Computed values

Q: What does LAK give for Sn1 Te3 in P4/mmm, #123?
A: The theoretical band gap is 0.00 eV.

Task: estimate the B3PW91 result for ordered InAsS0.5Te2.5 in R3m, #160.
Answer: theoretical band gap 0.86 eV

Q: What does HSE06 hybrid DFT give for scheelite-type ScVO4 in I41/a?
A: The theoretical band gap is 3.98 eV.
As measured, ScVO4 (I41/amd) has an optical gap of 3.49 eV (77 K, lowest band of the luminescence excitation spectrum).

Task: estimate the HISS result for Cd5 S4 Se2 Zn1 in Cm, #8.
Answer: theoretical band gap 2.37 eV

Task: estimate the HSE06 hybrid DFT result for As4 Hf3 Sc1 Ti4 in I4mm, #107 (in the Hf3ScTi4P4 lattice).
Answer: theoretical band gap 0.00 eV

Q: What does rev-vdW-DF2 give for Au2 Y3 Zn1 in P4/mmm, #123?
A: The theoretical band gap is 0.00 eV.

Q: What does HISS+SOC give for ordered Cd0.5Hg0.5Se in Pmn21, #31?
A: The theoretical band gap is 0.81 eV.

Task: estimate the r2SCAN meta-GGA result for Ga1 Pt3 in Pm-3m, #221 (in the Pt3Pb lattice).
Answer: theoretical band gap 0.00 eV

Task: estimate the GGA-PBEsol result for IrAsTe in P213.
Answer: theoretical band gap 0.72 eV

Q: What does HSE06 hybrid DFT give for Co1 Cu1 Pt2 in C2/m, #12?
A: The theoretical band gap is 0.00 eV.

Task: estimate the LDA (VWN) result for Al6 Cu1 Rh1 in Fm-3m, #225.
Answer: theoretical band gap 0.00 eV

Q: What does TASK give for cubic AlSb (+1% uniaxial deformation along [110])?
A: The theoretical band gap is 2.08 eV.
As measured, unstrained AlSb (F-43m) has a band gap of 1.62 eV (300 K).

Task: estimate the HSE06 hybrid DFT result for Lu2Ti2O7 in C2/m (+3% uniaxial strain along [001]).
Answer: theoretical band gap 5.53 eV

Task: estimate the GGA-PBEsol result for Cu1 Nb1 Ni6 in Cmmm, #65 (biaxial ε∥ = -2%, (001) plane).
Answer: theoretical band gap 0.00 eV

Q: What does sX-LDA give for half-Heusler TiCoSb (-3% [110] uniaxial strain, lateral dimensions fixed)?
A: The theoretical band gap is 0.49 eV.

Q: What does DFT-LDA give for Bi1 Co1 in P63/mmc, #194 (in the CoSb lattice)?
A: The theoretical band gap is 0.00 eV.
In experiments on unstrained Bi1 Co1 (phase not stated), the band gap is 0 eV (a metal, no gap).